PET-OMat-S (machine-learned potential) gives Ge2PbSi (space group #115) a stiffness matrix element C44 of 33.23 GPa, a Voigt-Reuss-Hill Poisson ratio ν_VRH of 0.282, a polycrystalline longitudinal sound velocity of 3.741 km/s, a transverse elastic wave velocity in the polycrystal of 2.062 km/s and a θD from the mean sound velocity of 227.6 K. SevenNet-0 (machine-learned potential) gives AsB2P (space group #115) a V/N of 13 Å3/atom. PBE gives Dy4Co13C4 (space group Cmmm) a unit cell dimension a of 11.71 Å, a unit-cell parameter b of 11.98 Å and a c lattice constant of 3.820 Å. PET-OMAD-S (machine-learned potential) gives AlLa6Mg (space group #123) a stiffness matrix element C44 of 13.93 GPa. SevenNet-l3i5+D3(BJ) (machine-learned potential) predicts that AgO2Sc (space group #160) has a V/N of 13 Å3/atom. GW (G₀W₀@PBE) predicts that ordered Sn0.5Si0.5S2 (space group #156) has a calculated bandgap of 1.7 eV. Measurements on unstrained LiGaS2 (Pna21) find a band gap of 3.93 eV (300 K, optical absorption). GLLB-SC gives LiGaS2 (space group P-3m1) (-1.5% biaxial strain in the (0001) plane) a calculated bandgap of 2.5 eV. In the lab, CuLi2O8W2 (P-1) shows a volume of 10.64 Å³/atom (diffraction). PBE gives CuLi2O8W2 (space group #2) a V/N of 11 Å3/atom. Experiment gives Ge2As2Te5 (trigonal, P-3m1) a = 4.084, c = 17.01 Å and a density of 6.3 g/cm³ (X-ray density). rVV10 predicts that Ge2As2Te5 (space group P-3m1) (P-3m1 order with 29% unlike pairs) has a unit cell dimension a of 4.226 Å, a c lattice constant of 16.88 Å, a mass density of 5.934 g/cm^3 and an average nearest-neighbor distance ⟨dNN⟩ of 2.961 Å. MS2 gives CdMgO4Zn2 (space group #6) a calculated bandgap of 0.8 eV. PBEsol predicts that ordered Sn0.5Si0.5As (space group #156) has a near-Fermi-level density of states (DOS, window half-width ≈ 0.2 eV) of 0.404 states/eV per atom and a Fermi-surface average of vF of 5.660 10⁵ m/s. When Si0.5Ge0.5 (alloy, amorphous) is measured, the optical gap is 1.45 eV (film, hydrogenated a-Si,Ge:H, about 50 at.% Ge, glow discharge, Tauc plot). PBE gives ordered Si0.5Ge0.5 (space group #9) (biaxially strained by -2% in the (010) plane) a calculated bandgap of 0.2 eV. PBE gives Zr2CSi (space group Pmmn) (at 1.5 GPa) a V/N of 16 Å3/atom. PBE+D3 predicts that InAlC (space group F-43m) has a formation energy per atom of 1.2 eV atom⁻¹. Experimentally, unstrained AlSb (F-43m) has a volume of 28.86 Å³/atom (diffraction). MACE-MPA-0 (machine-learned potential) predicts that AlSb (space group F-43m) (-0.5% uniaxial strain along [111]) has a V/N of 30 Å3/atom. PBE gives Cs2Pt3S2Se2 (space group #42) (biaxially strained by +2% in the (001) plane) (remark: doubtful) a CBM effective mass of 1.11 m0.